First-principles data

compound  space group  system  method  remark  result  observed
body-centered cubic Mo  -  -  DFT-PBE  -  average DOS within approximately ±0.2 eV of the Fermi level 0.624 states/eV per atom; average band velocity magnitude at EF 7.857 10⁵ m/s  -
Sb7GaAs8  Pm  -  PET-MAD-S 1.6 (machine-learned potential)  without LO-TO splitting  highest phonon wavenumber at q = 0 (without LO–TO splitting) 219 cm⁻¹  -
Ga3As2Sb  Imm2  -2% biaxial strain in the (100) plane  DFT-PBEsol  -  calculated Eg (direct) 0.261 eV  -
GaAl7P8  Pm  +2% uniaxial strain along [010]  DFT-PBEsol  -  hole effective mass (harmonic mean over directions) 0.419 m₀; energy difference ΔE with respect to the unstrained lattice 3.073 meV atom⁻¹; uniaxial stress σ (positive in tension) 2.395 GPa  -
TaGeSi  I4mm  -  PET-OMAD-S (machine-learned potential)  -  cell volume per atom 15 Å3/atom  -
Pb2BiTaO6  Amm2  -  vdW-DF  doubtful: it includes the strain energy of another functional's geometry  formation enthalpy -1.9 eV/atom  -
TaTiRe2  P2/m  -  PET-MAD-S 1.6 (machine-learned potential)  -  B0 196 GPa  -
TiSnSe4  -  two-dimensional structure, +1% biaxial strain in its plane  DFT-PBEsol  -  energy difference ΔE with respect to the unstrained lattice 1.343 meV atom⁻¹; average in-plane stress (tensile positive) 0.731 N/m  -
Pb2AlBiO6  Fm-3m  at 4 GPa  DFT-PBEsol  -  cell volume per atom 12 Å3/atom  -
LiBeAs  P4/nmm  +2.25% biaxial strain in the (110) plane, other dimensions held  PBEsol+D3(BJ)  -  calculated Eg (direct) 1.260 eV  -
IrMoO5  Amm2  -2.4% biaxial strain in the (001) plane  DFT (r2SCAN)  -  length of lattice vector a 3.672 angstrom; cell parameter along the b axis 3.828 angstrom; lattice parameter c 12.52 angstrom; density 6.948 g/cm³; average distance from each atom to its closest neighbor 1.856 angstrom; shortest Ir nearest-neighbour distance 1.836 angstrom  -
R8 Si  R-3  -  WC  -  cell volume per atom 18 Å3/atom  Si (Fd-3m): volume 20.02 Å³/atom (diffraction)
MgPbO2  P4mm  -  SCAN  -  calculated Eg (direct) 1.917 eV  -
LiPd2Sn  Fm-3m  -  DFT (LDA)  -  average DOS within approximately ±0.2 eV of the Fermi level 0.384 states/eV per atom; average band velocity magnitude at EF 8.896 10⁵ m/s  -
Ta2WCN2  Pm  +2.4% biaxial strain in the (010) plane, other dimensions held  DFT-PBE  -  average distance from each atom to its closest neighbor 2.119 angstrom; shortest N nearest-neighbour distance 2.074 angstrom; first-shell N bond distance (max.) 2.215 angstrom  -
CaMnS3  I4/m  -  DFT-PBE  -  density 3.353 g/cm³; average distance from each atom to its closest neighbor 2.456 angstrom; length of lattice vector a 5.862 angstrom; lattice parameter c 11.02 angstrom; mean distance d_avg of the 2 nearest atoms from the S site 2.425 angstrom  -